First-principles data

DFT (r2SCAN) predicts that Al2MnNi (P4/mmm, No. 123) has a magnetization M of 0.71 μB per atom. Experimentally, Ni0.5Mn0.5Al (alloy, Pm-3m) has a saturation moment per atom of 0.385 μB (4 K, vibrating sample magnetometry).
Boltzmann equation in PET-MAD, on a structure that the potential relaxed and DFT didn't predicts that BiLa (Fm-3m, No. 225) (temperature: 300, grain: 50) has an average lattice thermal conductivity at 300 K for a grain size of 50 nm (BTE, machine-learning potential) of 4.25 W/m-K.
Boltzmann equation in r2SCAN+U predicts that CsKO24Ti4V6 (R-3, No. 148) (temperature: 300) has a r2SCAN+U BTE lattice thermal conductivity κ_lat at 300 K, averaged over x, y and z of 1.34 W/m-K, a lattice thermal conductivity along the least conductive direction at 300 K (BTE, r2SCAN+U) of 1.32 W/m-K, a r2SCAN+U Boltzmann-transport phonon thermal conductivity anisotropy factor (highest/lowest direction) at T = 300 K of 1.03, an average frequency-normalised phonon broadening at 300 K at the r2SCAN+U level of 5.5 % and a relative coherence contribution to the lattice thermal conductivity at 300 K (r2SCAN+U) of 62 %.
a model fitted to full electron-phonon transport (PBEsol, on bands fitted to HSE06's) gives corundum-type In2S3 an optimized power factor S²σ for electron doping (directional mean, model calibrated on full matrix elements) of 4.4 μW/(cm K²).